At the DFT-HSE06 level, TaV₃Rh₄ (space group I4/mmm) shows a density of states within about 0.4 eV of the Fermi energy of 0.786 states/eV per atom, a Γ-point frequency of the computational cell's topmost phonon branch of 265.5 cm^-1 and a mixing energy relative to VRh and TaRh in the P4/mmm structure of 6.389 meV atom⁻¹.

At the r²SCAN+rVV10 level, Ca₂La₄Sn₂CN (space group I4/mmm) shows a density of states within about 0.4 eV of the Fermi energy of 0.313 states/eV per atom.

At the r²SCAN+D3(BJ) level, TaSiTe (space group P4/nmm) shows a density of states within about 0.4 eV of the Fermi energy of 0.409 states/eV per atom.

At the LAK level, CuGeSb (space group P2₁3) shows a density of states within about 0.4 eV of the Fermi energy of 0.440 states/eV per atom.

According to SCAN, ordered Hf₀.₅Ti₀.₅Ni₂ (space group F-43m) has a density of states within about 0.4 eV of the Fermi energy of 0.984 states/eV per atom.

According to DFT-PBEsol, NiPt₅Co₂ (space group I4/mmm) has a density of states within about 0.4 eV of the Fermi energy of 1.300 states/eV per atom, a spin polarization around the Fermi energy of -52.60 %, a modulus of rigidity (Hill average) of 119.4 GPa, a Young's modulus (Voigt–Reuss–Hill average) of 310.5 GPa, a Γ-point frequency of the computational cell's topmost phonon branch of 239.8 cm^-1 and a largest on-site spin moment of 1.903 μ_B.

At the DFT-PBEsol level, LaHfGa₂ (space group Cmmm) (remark: doubtful: it relaxed to a cell whose proportions differ from the given one's by over 8%) shows a density of states within about 0.4 eV of the Fermi energy of 0.791 states/eV per atom and a Γ-point frequency of the computational cell's topmost phonon branch of 185.6 cm^-1.

At the DFT-PBEsol level, In₂Ga₅N₄As₃ (space group Cm) shows a density of states within about 0.4 eV of the Fermi energy of 0.087 states/eV per atom.

According to DFT-r2SCAN, Ba3LaO4 (space group C2/m) has a density of states within about 0.4 eV of the Fermi energy of 0.230 states/eV per atom.

At the DFT-PBEsol level, Ba₃Lu₂O₇ (space group I4/mmm) (P = 6 GPa) shows a density of states within about 0.4 eV of the Fermi energy of 0.729 states/eV per atom.

According to DFT-r2SCAN, Mg₈Ir₂MnCu (space group P422) (remark: not the ground state) has a density of states within about 0.4 eV of the Fermi energy of 0.434 states/eV per atom, a spin polarization around the Fermi energy of -26.77 %, a Γ-point frequency of the computational cell's topmost phonon branch of 302.4 cm^-1, a largest on-site spin moment of 4.157 μ_B and a mixing energy relative to Mg₄IrCu and Mg₄IrMn in the I422 structure of -4.749 meV atom⁻¹.

At the optB88-vdW level, MgAlB₄ (space group P6/mmm) ((1+1) SL) shows a density of states within about 0.4 eV of the Fermi energy of 0.108 states/eV per atom.

At the DFT-PBEsol level, ordered In₀.₅Al₀.₅P (space group C2/m) shows a density of states within about 0.4 eV of the Fermi energy of 0.429 states/eV per atom.

At the r²SCAN+rVV10 level, ScZrRuCo (space group P4mm) shows a density of states within about 0.4 eV of the Fermi energy of 0.443 states/eV per atom.

According to DFT-PBEsol, HfZr4Au (space group P4/mmm) has a density of states within about 0.4 eV of the Fermi energy of 1.075 states/eV per atom and a Γ-point frequency of the computational cell's topmost phonon branch of 209.1 cm^-1.

At the WC level, PdCd₂ (space group I4/mcm) (lattice fixed to that of PdIn₂) shows a density of states within about 0.4 eV of the Fermi energy of 0.316 states/eV per atom.

At the BEEF-vdW level, FeCoSn₄ (space group I422) shows a density of states within about 0.4 eV of the Fermi energy of 0.766 states/eV per atom, a spin polarization around the Fermi energy of -36.88 % and a largest on-site spin moment of 2.018 μ_B.

According to BEEF-vdW, ZrMo3Se2Te6 (space group P3m1) has a density of states within about 0.4 eV of the Fermi energy of 0.329 states/eV per atom.

At the DFT-PBEsol level, Nb₂VWAl₂ (space group C2/m) shows a density of states within about 0.4 eV of the Fermi energy of 0.778 states/eV per atom, a Γ-point frequency of the computational cell's topmost phonon branch of 516.9 cm^-1 and a mixing energy relative to NbVAl and NbWAl in the Imma structure of -14.08 meV atom⁻¹.

According to DFT-r2SCAN, o-MAX TiMo₂AlC₂ has a density of states within about 0.4 eV of the Fermi energy of 0.429 states/eV per atom.

According to SG4, TaNbW₂BC (space group P1) has a density of states within about 0.4 eV of the Fermi energy of 0.373 states/eV per atom.

At the DFT (LDA) level, TiW₃ (space group C2/m) shows a density of states within about 0.4 eV of the Fermi energy of 0.709 states/eV per atom.

According to DFT-HSE06, YZn₂Al₂ (space group Fmmm) has a density of states within about 0.4 eV of the Fermi energy of 0.224 states/eV per atom and a Γ-point frequency of the computational cell's topmost phonon branch of 319.1 cm^-1.

At the r²SCAN+rVV10 level, Ta2NbCN2 (space group Ama2) shows a density of states within about 0.4 eV of the Fermi energy of 0.224 states/eV per atom.

According to DFT-PBEsol, ScIrCoIn (space group I-4m2) has a density of states within about 0.4 eV of the Fermi energy of 0.453 states/eV per atom and a Γ-point frequency of the computational cell's topmost phonon branch of 269.8 cm^-1.

At the DFT-HSE06 level, YGe2 (space group P21/m) (remark: doubtful) shows a density of states within about 0.4 eV of the Fermi energy of 0.302 states/eV per atom.

At the r²SCAN-L level, RuAl₂ (space group I4/mmm) shows a density of states within about 0.4 eV of the Fermi energy of 0.206 states/eV per atom.

At the DFT-HSE06 level, Au₂CuSbSe₄ (space group I-42m) shows a density of states within about 0.4 eV of the Fermi energy of 0.116 states/eV per atom.

At the DFT (LDA) level, hexagonal magnesium diboride shows a density of states within about 0.4 eV of the Fermi energy of 0.226 states/eV per atom, a modulus of rigidity (Hill average) of 127.4 GPa, a Young's modulus (Voigt–Reuss–Hill average) of 302.4 GPa, a C11 of 447.1 GPa, a C12 of 64.31 GPa and a C13 of 49.37 GPa. When it is measured, the shear modulus is 115.3 GPa (ceramic, resonant ultrasound spectroscopy) and the Young's modulus is 272.5 GPa (ceramic, resonant ultrasound spectroscopy).

At the DFT-HSE06 level, Nb₃Fe₂Pd (space group P4/mmm) shows a density of states within about 0.4 eV of the Fermi energy of 0.629 states/eV per atom, a spin polarization around the Fermi energy of 20.06 % and a largest on-site spin moment of 2.879 μ_B.

According to HSE06+D3(BJ), ordered PtSe₁.₂Te₀.₈ (space group P3m1) (uniaxial [11-20] strain of +1.5%) has a density of states within about 0.4 eV of the Fermi energy of 0.240 states/eV per atom, a strain-induced change in total energy of 2.026 meV atom⁻¹ and a σ_uniaxial (tensile > 0) of 2.167 GPa.

According to DFT-HSE06, MgMo₂O₄ (space group Fd-3m) (P = 9 GPa) has a density of states within about 0.4 eV of the Fermi energy of 0.317 states/eV per atom.